| Compound | Symmetry | Case | Method | Remark | Result | expt. |
|---|---|---|---|---|---|---|
| h-BN | No. 194 | - | GFN1-xTB (tight binding) | - | theoretical minimum direct band gap 3.349 eV | BN (hexagonal (layered), P63/mmc): smallest direct gap = 6.42 eV (film, 300 K, photocurrent excitation spectroscopy) |
| Ta2NbMo3 | No. 139 | -2.25% biaxial strain in the (001) plane, other dimensions held | DFT (r2SCAN) | - | mean nearest-neighbour (NN) spacing 2.744 angstrom; shortest Nb nearest-neighbour distance 2.744 angstrom; first-shell Nb bond distance (max.) 2.747 angstrom | - |
| Fe5Pt4Ni | No. 123 | +0.75% uniaxial strain along [001] | DFT (r2SCAN) | - | cell volume per atom 13.4 Å³ per atom | - |
| LiZnIn | No. 12 | - | DFT (LDA) | doubtful: it includes the strain energy of another functional's geometry | E_f -0.18 eV/atom | - |
| Zr3AlSe | No. 63 | - | DFT (r2SCAN) | - | E_f -0.77 eV/atom | - |
| Co4Ag3 | No. 139 | - | DFT-PBEsol | - | magnetic moment 0.93 μ_B/atom | - |
| SnSiTe3 | No. 162 | -0.75% biaxial strain in the (0001) plane | hybrid DFT (HSE06) | - | theoretical band gap Eg 0.00 eV | - |
| ScPt6Zn | No. 123 | - | hybrid DFT (HSE06) | - | C33 306.2 GPa; C44 113.7 GPa; Voigt-Reuss-Hill Poisson ratio ν_VRH 0.327; longitudinal sound velocity vl (polycrystalline) 4.433 km s⁻¹; polycrystalline transverse sound velocity 2.249 km s⁻¹; Debye temperature from elastic constants 303.2 K | - |
| Hf3Nb2Se9Te | P3m1 | on the lattice of Hf3V2Se9Te | hybrid DFT (HSE06) | - | D(E) averaged from about 0.4 eV below to about 0.4 eV above EF 0.276 states/eV per atom | - |
| Rb3SiH7 | P4/mbm | - | DFT (LDA) | - | hole effective mass mh* harmonically averaged over directions 1.294 m_0 | - |
| CuInHf2O6 | R3 | - | DFT (r2SCAN) | - | cell volume per atom 12.4 Å³ per atom | - |
| Pd2AuTe6 | No. 162 | +2.4% biaxial strain in the (0001) plane | r2SCAN-L | - | D(E) averaged from about 0.2 eV below to about 0.2 eV above EF 0.547 states/eV per atom | - |